Computed values

[DFT (PBEsol)] orthorhombic Mg2CrSO8 in Amm2, #38 (remark: doubtful): electron band mass = 2.68 m₀
[rev-vdW-DF2] CdAlGaS4 in I-4, -3% biaxial strain in the (110) plane: electron band mass = 0.24 m₀
[SCAN] rhombohedral Ba3Sn3SiGe2 in R32, #155: mean atomic volume = 31.9 A^3/atom
[DFT (PBE)] trigonal TiRhAl in P3m1, #156 (remark: doubtful: differences from other cells or methods may come from unequal k-meshes, smearings or other settings): elastic tensor component C44 = 38.89 GPa, Voigt-Reuss-Hill Poisson ratio ν_VRH = 0.352, speed of sound (longitudinal, polycrystalline) = 5.512 km/s, transverse elastic wave velocity in the polycrystal = 2.637 km/s, Debye temperature Θ_D from the average sound velocity = 354.7 K
[DFT (PBEsol)] trigonal ordered Mg0.5Zn0.5O in P3m1, #156, (10-10) in-plane biaxial strain of -2%: ε(0) = 15.8
[PBE+D3(BJ)] SnCuO2 in P4mm: elastic tensor component C13 = 26.70 GPa, elastic tensor component C33 = 14.04 GPa, elastic tensor component C44 = 4.27 GPa, Voigt-Reuss-Hill Poisson ratio ν_VRH = 0.313
[r2SCAN meta-GGA] orthorhombic InGaS2Te in Imm2, #44: formation energy from the elements = -0.68 eV atom⁻¹
[HSE06 hybrid DFT] NbMo2ReS8, 2D form, +3% in-plane biaxial strain: electron affinity = 4.75 eV
[DFT (PBE)] Cs2Ge2Cl3Br3 in Cm: electron band mass = 0.24 m₀
[DFT (PBE)] monoclinic ordered Sn0.25Ge0.375Si0.375 in Cm, #8: unit-cell parameter a = 13.75 Å, unit-cell parameter b = 4.152 Å, c-axis length = 7.203 Å, density ρ = 4.420 g cm⁻³, ⟨d_NN⟩ = 2.481 Å, lattice parameter β (conventional cell) = 99.72 deg
[DFT (PBE)] orthorhombic WTiO4 in Cmmm, #65, shear strain of +2.25% between the [100] and [010] directions: calculated E_g = 0.00 eV
[PET-OMat-S (machine-learned potential)] trigonal ordered PbS0.5Se0.25Te0.25 in P3m1, #156: B_0 = 30 GPa
[vdW-DF] rhombohedral Rh2Pt in R32, #155: mean atomic volume = 15.4 A^3/atom
[DFT (PBEsol)] CdZnSeTe in P3m1, +1.6% uniaxial strain along [11-20]: calculated E_g = 0.00 eV
[DFT (PBEsol)] Al2TeS in Fmmm: density of states within about 0.2 eV of the Fermi energy = 0.123 states/eV per atom
[PET-OMat-S (machine-learned potential)] rhombohedral ordered Ta0.5Nb0.5C in R-3m, #166, (0001) in-plane biaxial strain of -0.5%: mean atomic volume = 11.3 A^3/atom
[DFT (PBE)] corundum-type dititanium trioxide in R-3c, #167, (10-10) in-plane biaxial strain of +1%: mean atomic volume = 10.7 A^3/atom [measured: unstrained Ti2O3 (R-3c): volume 10.44 Å³/atom (diffraction)]
[DFT-LDA] tetragonal SrSe2 in I4/mmm, #139 (remark: without LO-TO splitting): maximum zone-center phonon frequency (no LO-TO splitting) = 242 cm^-1
[DFT-LDA] Ba2ZnBiSb in Ima2, +2.4% biaxial strain in the (100) plane: electron band mass = 0.70 m₀
[DFT (PBE)] monoclinic RuIr in C2/m, #12: density of states within about 0.2 eV of the Fermi energy = 0.911 states/eV per atom, average electron speed at the Fermi level = 6.436 10⁵ m/s
[r2SCAN meta-GGA] tetragonal Al3As2Sb in I-4m2, #119, Imm2 configuration: mean atomic volume = 25.0 A^3/atom
[DFT (PBE)] ScAlN2 in P3m1, at 12 GPa (remark: without LO-TO splitting): maximum zone-center phonon frequency (no LO-TO splitting) = 696 cm^-1
[DFT (PBE)] BiPb2TaO6 in C2/m (remark: doubtful: it includes the strain energy of another functional's geometry): formation energy from the elements = -1.70 eV atom⁻¹
[DFT (PBEsol)] Y4MgZnS8 in F-43m, -0.75% uniaxial strain along [111]: mean atomic volume = 23.4 A^3/atom